Zn₂SnSiN₄ (I-4), +1% biaxial strain in the (001) plane | LDA | V/N 11 A^3/atom
famatinite Cu₃SbS₄, +2% uniaxial strain along [100] | r²SCAN+D3(BJ)+SOC | V/N 19 A^3/atom [experimental value: unstrained Cu3SbS4 (I-42m): volume 19.49 Å³/atom (diffraction)]
BaInAlGe2 (P3m1) | HSE06 | V/N 27 A^3/atom
Tl2SnPbBr6 (R3) | r2SCAN | V/N 38 A^3/atom
potassium hexahydridosilicate (Fm-3m) | r²SCAN0 | V/N 13 A^3/atom
Ba2FeCd (R3m) | r2SCAN | V/N 42 A^3/atom
CuAuIn (Imma) | r2SCAN | V/N 19 A^3/atom
lithium triniobate (C2/c) | r2SCAN | V/N 11 A^3/atom [experimental value: LiNb3O8 (P21/c): volume 11.39 Å³/atom (diffraction)]
W₂CuPd₃ (Pmm2) | PET-MAD-S 1.6 (machine-learned potential) | V/N 14 A^3/atom
Ba₂SeTe (P4/mmm) | LDA | V/N 38 A^3/atom
AgLiCdO₂ (P3m1) | r2SCAN | V/N 13 A^3/atom
Pb₂AlTaO₆ (Fm-3m), at 4.5 GPa | PBEsol | V/N 12 A^3/atom
TiCrC₂ (R3m) | vdW-DF3-opt2 | V/N 9 A^3/atom
AgMnAlTe3 (Cm) | PBEsol+U (remark: not the ground state) | V/N 31 A^3/atom
GaAl₃N₂Bi₂ (Cmm2) | r2SCAN | V/N 20 A^3/atom
CdTi₂C (R3m) | rev-vdW-DF2 | V/N 15 A^3/atom